First-principles data

AgAlSiTe4 (I-4), +0.8% uniaxial strain along [001] by HSE06 -> volume 31.1 Å³/atom
Heusler ZrRu₂Sn by PBEsol -> volume 16.3 Å³/atom
MgCd₃Zn₂Te₆ (Cm) by MACE-MPA-0 (machine-learned potential) -> volume 34.1 Å³/atom
ScCoBC (Pm), ordering with Pm symmetry, 33% of pairs unlike by PBEsol -> volume 10.7 Å³/atom
YAg₂Ga₂ (I4/mmm), under 2.5 GPa by r²SCAN -> volume 19.0 Å³/atom
Au₃Cu₂ (P3̄m1), +3.6% [112̄0] uniaxial strain by PBEsol+D3(BJ) -> volume 15.4 Å³/atom
Cr₃Zn (Cmmm) by PBEsol -> volume 11.7 Å³/atom
CdCu8 (I4/mmm) by r²SCAN -> volume 12.4 Å³/atom
Hf₃Co₆B₃Si₂Ge (Fmm2) by PBEsol -> volume 11.5 Å³/atom
Li₂RaPbSe₄ (I4̄2m) by PBEsol -> volume 27.8 Å³/atom
Hf₂VGe₂ (P4/mbm) by HSE06 -> volume 17.1 Å³/atom
Fe₃Pt₂PdNi₆ (Pmm2), under 7.5 GPa by PBEsol -> volume 11.5 Å³/atom
NaAgMnTe2 (Cm), at 1 GPa by r²SCAN -> volume 26.7 Å³/atom
C₁₀H₂₀N₆NiO₈S₂ (P1̄), under 2 GPa by HSE06+D3(BJ) (remark: doubtful: the cell isn't fully relaxed) -> volume 8.3 Å³/atom [lab value: C10H20N6NiO8S2 (P-1) at ambient pressure: volume = 9.36 Å³/atom (293 K, diffraction)]
MgCd₂Sn₂Se₅ (R3̄m), ordering with R3̄m symmetry, 20% of pairs unlike by r²SCAN -> volume 24.2 Å³/atom
GeC (P4̄m2) by r²SCAN -> volume 12.5 Å³/atom
Hf₃NbCN₃ (Amm2), (001) biaxial strain, ε = -1% by PBEsol -> volume 11.2 Å³/atom
AlSiO3 (P-31m), +0.5% biaxial strain in the (0001) plane by vdW-DF2 -> volume 11.6 Å³/atom
FeRh₂Pt₃ (P3m1) by PBEsol -> volume 14.0 Å³/atom
hcp Ru (P63/mmc) by SCAN+rVV10 -> volume 13.3 Å³/atom [lab value: volume = 13.57 Å³/atom (diffraction)]
Rb₃K₂HgSb₂ (R3̄m) by r²SCAN -> volume 42.2 Å³/atom
orthorhombic AgAlO₂, (001) biaxial strain, ε = -0.5% by PET-MAD-S 1.6+D3(BJ) (machine-learned potential) -> volume 12.6 Å³/atom [lab value: unstrained AgAlO2 (Pna21): volume = 12.73 Å³/atom (diffraction)]
C₁₂H₄Cl₄S₄ (P2₁/c), under 3 GPa by r2SCAN+D3(BJ)-ATM -> volume 12.8 Å³/atom [lab value: C12H4Cl4S4 (P21/c) at ambient pressure: volume = 14.94 Å³/atom (123 K, diffraction)]
rhombohedral LaFeO₃, -1% [112̄0] uniaxial strain by PBEsol (remark: doubtful) -> volume 11.1 Å³/atom [lab value: unstrained LaFeO3 (Pnma): volume = 12.10 Å³/atom (50 K, diffraction)]
RhLi₇ (Fm3̄m) by LDA -> volume 14.6 Å³/atom
Ru₂CoAgAl₆ (Amm2) by PBEsol -> volume 13.7 Å³/atom
K₂CuC₂O₆ (Fdd2), under 6 GPa by HSE06 -> volume 12.4 Å³/atom [lab value: K2CuC2O6 (Fdd2) at ambient pressure: volume = 14.11 Å³/atom (diffraction)]
In₅Ga₂As₂Sb₅ (R3m), under 3 GPa by r²SCAN -> volume 29.8 Å³/atom
BaCaRh₄In₂ (P2/m), (001) biaxial strain, ε = +2.4% by PBEsol -> volume 24.3 Å³/atom
Ru₂CoPt₄Cu (P4/mmm), (001) biaxial strain, ε = -1% by r²SCAN (remark: doubtful) -> volume 14.0 Å³/atom
K₂MgCoH₆ (P3̄m1), under 5 GPa by HSE06 -> volume 11.9 Å³/atom
CuInSnSe4 (Imma) by MS2 -> volume 23.9 Å³/atom